Task: estimate the HSE06 result for VAl2 (Cmmm, No. 65).
Answer: formation energy -0.27 eV atom⁻¹

Task: estimate the r2SCAN result for Cs3At2IBr3Cl3 (Cm, No. 8).
Answer: atomic volume 39.5 A^3/atom

Q: What does r2SCAN give for ZrCoNiZn (F-43m, No. 216)?
A: The atomic volume is 13.6 A^3/atom.

Q: What does PBEsol give for CN (Pnnm, No. 58) (-1.5% biaxial strain parallel to (010)) (remark: without LO-TO splitting)?
A: The highest optical phonon frequency at Γ is 1378 cm⁻¹.
When unstrained CN (Pbca) is measured, the highest zone-centre phonon is 2340 cm⁻¹ (20 K, Raman spectroscopy).

Task: estimate the r2SCAN+rVV10 result for ZrMoSe3Te (P3m1, No. 156) (+0.5% biaxial strain parallel to (0001)).
Answer: atomic volume 24.2 A^3/atom

Task: estimate the r2SCAN+rVV10 result for BaPb5Sr2Ta4O18 (P-6, No. 174).
Answer: electron effective mass m* 1.18 m_e

Task: estimate the LAK result for W2Ru2CuAl3 (P4mm, No. 99).
Answer: density of electronic states g(E) within roughly 0.2 eV on either side of the Fermi level 0.638 states/eV per atom

Q: What does PBEsol give for 4H-silver (P6_3/mmc, No. 194) (+2.4% axial strain in the [11-20] direction) (remark: without LO-TO splitting)?
A: The highest optical phonon frequency at Γ is 180 cm⁻¹.

Task: estimate the HISS+SOC result for ScSbSe (P4/nmm, No. 129) (+1.5% axial strain in the [001] direction).
Answer: atomic volume 24.3 A^3/atom

Task: estimate the HSE06 result for L12 VRh3.
Answer: frequency of the lowest Γ-point optical mode (negative values denote imaginary frequencies) 121.0 cm⁻¹

Q: What does r2SCAN-L give for SnGe3 (P-4m2, No. 115)?
A: The density of electronic states g(E) within roughly 0.2 eV on either side of the Fermi level is 0.038 states/eV per atom.

Task: estimate the r2SCAN result for AlB4N5 (R3m, No. 160) (+1% biaxial strain parallel to (0001)).
Answer: lattice constant a 2.699 Å, lattice parameter c 32.79 Å, ρ_calc 3.379 g cm⁻³, mean distance to the closest neighbouring atom 1.570 Å, minimum distance from Al to its nearest neighbors 1.747 Å and d_max from Al to its first coordination shell 1.881 Å

Q: What does HSE06 give for RaMgPH (P3m1, No. 156) (fixed RaMgAsH cell)?
A: The theoretical electronic band gap is 2.58 eV.

Task: estimate the HSE06+D3(BJ) result for tetracyanoethylene (C6N4) (P2_1/c, No. 14).
Answer: frequency of the lowest Γ-point optical mode (negative values denote imaginary frequencies) 32.55 cm⁻¹

Q: What does PET-MAD-S 1.6 (machine-learned potential) give for Pb2Se3S (Fmm2, No. 42)?
A: The atomic volume is 26.6 A^3/atom.

Task: estimate the TPSSh result for CdBi2HfO6 (R3) (on the lattice of MgBi2HfO6).
Answer: theoretical direct band gap 3.918 eV

Q: What does WC give for Y3PtAl3Si2 (P-62m)?
A: The density of electronic states g(E) within roughly 0.2 eV on either side of the Fermi level is 0.397 states/eV per atom.

Q: What does PBEsol give for Co2NiRu5 (I4/mmm) (remark: without LO-TO splitting)?
A: The highest optical phonon frequency at Γ is 252 cm⁻¹.

Q: What does PBEsol give for sodium hexafluorotantalate (NaTaF6) (P4_2/mcm, No. 132)?
A: The formation energy is -3.21 eV atom⁻¹.

Q: What does PBEsol give for Li2GeSe2Te (Imm2, No. 44) (+1.5% biaxial strain parallel to (001)) (remark: doubtful)?
A: The static k value is 9.5.

Task: estimate the AM05 result for NbCoGa2 (P4/mmm, No. 123) (-3% axial strain in the [100] direction).
Answer: magnetic moment 0.07 μ_B/atom

Task: estimate the HSE06 result for GePbN2O (Cm, No. 8).
Answer: theoretical electronic band gap 1.94 eV

Q: What does rVV10 give for ZrRuBr6 (P31m, No. 157)?
A: The Hill-averaged shear modulus GH is 9.75 GPa, the Hill-averaged Young's modulus is 24.81 GPa, the elastic tensor component C11 is 27.98 GPa, the elastic tensor component C12 is 8.30 GPa and the elastic tensor component C13 is 9.47 GPa.

Task: estimate the r2SCAN result for Mo3Rh2Co (P-6m2) (at 4 GPa).
Answer: lattice constant a 2.717 Å, lattice parameter c 13.03 Å, ρ_calc 11.02 g cm⁻³, mean distance to the closest neighbouring atom 2.659 Å, minimum distance from Rh to its nearest neighbors 2.715 Å and d_max from Rh to its first coordination shell 2.719 Å